[r²SCAN] Cu2BaO2 (space group I4_1/amd): V/N = 16.5 Å^3/atom; vs experiment: volume 16.48 Å³/atom (diffraction)
[r²SCAN] NiAs-type BaO, biaxially strained by -3% in the (10-10) plane: V/N = 19.9 Å^3/atom
[GGA-PBEsol] NaPdAu3C6N6 (space group P312), at 16 GPa: V/N = 12.4 Å^3/atom
[GGA-PBEsol] BeMg4Se5 (space group I-4): V/N = 24.0 Å^3/atom
[MACE-MPA-0+D3(BJ) (machine-learned potential)] Ga5As2Sb3 (space group I-4m2), ε_[110] = +0.8%, uniaxial: V/N = 26.3 Å^3/atom
[GGA-PBEsol] InAgSr (space group P-62m): V/N = 26.1 Å^3/atom
[SevenNet-l3i5+D3(BJ) (machine-learned potential)] UO2Cl2 (space group R-3m): V/N = 19.4 Å^3/atom; vs experiment: UO2Cl2 (Pnma): volume 20.99 Å³/atom (diffraction)
[GGA-PBEsol] Ga2AgIr4Fe (space group P4/mmm): V/N = 14.0 Å^3/atom
[LDA] ScAsO3 (space group R3m): V/N = 13.8 Å^3/atom
[r²SCAN] Rb4CsI5 (space group Immm): V/N = 52.5 Å^3/atom
[HSE] HgZnMg2Se4 (space group Cm), ε_[100] = +1%, uniaxial: V/N = 26.3 Å^3/atom
[r²SCAN] Ca3Zn2Ga (space group P-3m1), -0.5% biaxial strain in the (10-10) plane: V/N = 24.2 Å^3/atom